formula, space group, case, method, calculated bandgap energy [eV], measured
LaYAl2O6, No. 121, "-3% biaxial strain in the (001) plane, other dimensions held", HSE06@PBE, 5.3, -
NbSi5C3Ge3, No. 156, "+3.6% biaxial strain in the (0001) plane, other dimensions held", rSCAN, 0.0, -
ordered W0.5Mo0.5S2, No. 51, -, GW (G0W0@PBE), 1.2, "W0.5Mo0.5S2 (alloy, P63/mmc): band gap 1.4 eV (photoluminescence at ambient conditions)"
Mn3Co6In2Sb, No. 164, -, PBE, 0.0, -